Simulation summary

[r2SCAN] orthorhombic ThTeS (Pnma, orthorhombic): shear modulus = 40 GPa, Young's modulus = 105 GPa
[r2SCAN] tetragonal LiMg2InS4 (P4/mmm, tetragonal): shear modulus = 50 GPa, Young's modulus = 124 GPa
[r2SCAN] monoclinic Hf5O9S (P21/c, monoclinic): shear modulus = 92 GPa, Young's modulus = 238 GPa
[r2SCAN] monoclinic CuNiO2 (C2/m, monoclinic): shear modulus = 68 GPa, Young's modulus = 181 GPa
[r2SCAN] trigonal CdSb2O6 (P312, trigonal): shear modulus = 62 GPa, Young's modulus = 163 GPa
[r²SCAN+rVV10] tetragonal MgPt3 (I4/mmm, tetragonal): shear modulus = 84 GPa, Young's modulus = 223 GPa
[r²SCAN+D4] orthorhombic LiBiCuSbS4 (Pmn21, orthorhombic): shear modulus = 21 GPa, Young's modulus = 54 GPa
[r2SCAN] SrSiC3 (P6/mmm): shear modulus = 64 GPa, Young's modulus = 161 GPa
[PBEsol] orthorhombic Ga2O3 (Pnma, orthorhombic): shear modulus = 74 GPa, Young's modulus = 193 GPa; vs measured: Ga2O3 (C2/m): shear modulus = 79.9 GPa (single crystal, resonant ultrasound spectroscopy), Young's modulus = 209.3 GPa (single crystal, resonant ultrasound spectroscopy)
[r2SCAN] MnAu3Sn4 (P3m1): shear modulus = 16 GPa, Young's modulus = 45 GPa
[r2SCAN] monoclinic Eu4ZrN4 (C2/c, monoclinic): shear modulus = 60 GPa, Young's modulus = 146 GPa
[r2SCAN] tetragonal NiCu2Ag3Al2 (P4/nmm, tetragonal): shear modulus = 45 GPa, Young's modulus = 121 GPa